DFT results

ZnGeO₂ (space group Cm) by LDA (remark: doubtful: it includes the strain energy of another functional's geometry) => formation enthalpy -1.3 eV per atom
NiClBr, sheet by HSE06 => magnetization M 0.7 μB/atom
SiC (space group Pmma), at a pressure of 2 GPa by RPBE => density of states within about 0.2 eV of the Fermi energy 0.195 states/eV per atom, mean Fermi speed 8.125 10⁵ m/s
KScO₂ (space group R-3m) by PET-OMat-S (machine-learned potential) => lowest zone-center optical phonon frequency (negative if imaginary) 117.5 cm^-1
Ni₄GeSi₃ (space group Amm2), biaxially strained by +1.5% in the (001) plane by GFN1-xTB (tight binding) => volume 14 Å3/atom
Al₄PAs₂Sb (space group R3m), +1% uniaxial strain parallel to [0001] by GFN1-xTB (tight binding) => volume 23 Å3/atom
zinc-blende AlP (space group F-43m) by GGA-PBEsol => static relative permittivity 11; vs lab value: static permittivity = 9.8 (compilation)
Pt₂Ge (space group P6₃/mmc) by TPSS => density of states within about 0.2 eV of the Fermi energy 0.533 states/eV per atom
Cu₂ZnPbO₄ (space group P-3m1) by GGA-PBE => magnetization M 0.0 μB/atom
Cs₆OCl₄ (space group R-3c) by GGA-PBE => volume 41 Å3/atom; vs lab value: volume = 38.18 Å³/atom (diffraction)
Zr2Nb3C2N3 (space group R3m) by LDA => calculated E_gap 0.0 eV
BaCaSn₂O₆ (space group P4/mmm) by GGA-PBE (remark: doubtful: it includes the strain energy of another functional's geometry) => formation enthalpy -2.1 eV per atom